* Cs1 Sb1 Se2 [P21/c]: r²SCAN+rVV10 mean atomic volume 35.2 Å^3/atom [experiment: volume = 35.65 Å³/atom (diffraction)]
* Ba8 Ga1 In2 [P-1]: GGA-PBEsol mean atomic volume 41.5 Å^3/atom
* SrTi5O11 [Pnma]: r2SCAN meta-GGA mean atomic volume 12.1 Å^3/atom
* N4 Nb1 Ti4 [I4/m]: r2SCAN meta-GGA mean atomic volume 10.7 Å^3/atom
* SrZrO3 [Cmcm]: r²SCAN+rVV10 mean atomic volume 13.8 Å^3/atom [experiment: SrZrO3 (Pnma): volume = 13.79 Å³/atom (diffraction)]
* TiV2C [Cmcm]: r2SCAN meta-GGA mean atomic volume 11.5 Å^3/atom
* Ca2 Zn1 [I4/mmm]: vdW-DF3-opt2 mean atomic volume 29.0 Å^3/atom
* monoclinic Cu2GeS3 [Cc]: r²SCANh mean atomic volume 18.3 Å^3/atom
* Al4 C3 O1 Ti8 [P-3m1]: r2SCAN meta-GGA mean atomic volume 13.6 Å^3/atom
* B2 Co3 Zr1 [P6/mmm]: r²SCAN+rVV10 mean atomic volume 10.1 Å^3/atom [experiment: volume = 10.39 Å³/atom (diffraction)]
* Ho2 Ir3 Ru1 [P63/mmc]: r2SCAN meta-GGA mean atomic volume 17.5 Å^3/atom
* Au1 Nb1 Ni4 [F-43m]: r2SCAN meta-GGA mean atomic volume 12.5 Å^3/atom
* Sc7Si2Te2 [Imm2]: r2SCAN meta-GGA mean atomic volume 22.2 Å^3/atom
* C3 Mo2 Ti2 [C2/m]: r2SCAN meta-GGA mean atomic volume 11.4 Å^3/atom
* LuAgSe2 [P212121]: HSE06 hybrid DFT mean atomic volume 24.3 Å^3/atom
* Bi2 O2 S1 [Pnnm]: r2SCAN meta-GGA mean atomic volume 18.1 Å^3/atom